Simulation summary

Ag-In-Sn compound Ag9In2Sn in P-3m1 by r2SCAN => lattice constant a 5.959 Å, lattice constant c 7.234 Å, density 9.847 g/cm³, mean distance to the nearest neighbour 2.955 Å
half-Heusler TiPdSn by PBEsol => volume 19.2 Å³ per atom
ordered Sn0.5Ge0.25Si0.25O2 in P2/m, (001) plane strained biaxially by +0.75% by PBE => volume 10.7 Å³ per atom
Mg4S3Te in Pm, +0.75% uniaxial strain along [010] by PBEsol => volume 24.8 Å³ per atom
LiSbS2 in R-3m by PBEsol+D3 => calculated band gap 0.84 eV
Ir-Ni compound Ir7Ni in C2/m, (100) plane strained biaxially by -1.2% by PBE => density of states within about 0.2 eV of the Fermi level 1.040 states/eV per atom
magnesium zinc oxide (MgZn2O3) in P3m1, (0001) plane strained biaxially by +1.5% by GW (G0W0@PBE) => calculated smallest direct gap 2.437 eV [experimental value: MgZn2O3 (alloy, P63mc): band gap = 3.99 eV (film, optical transmission)]
cubic silver tantalate, -3% (001) biaxial strain, out-of-plane dimension fixed by LDA (remark: without LO-TO splitting) => highest zone-center phonon frequency 748 cm⁻¹
GdRu2SiC in Cmcm by PBE+U => net magnetic moment 1.42 μB per atom
Re3MoS5Se3 in Pm by LAK => density of states within about 0.4 eV of the Fermi level 0.329 states/eV per atom
In3Se2S in Cm, +3% biaxial strain in the (001) plane, other dimensions held by PBE+D3(BJ) (remark: doubtful: the gap is so narrow that the bands may be crossed or inverted) => calculated band gap 0.07 eV
Cu-Zr compound CuZr in Cm by revPBE => density of states within about 0.2 eV of the Fermi level 0.980 states/eV per atom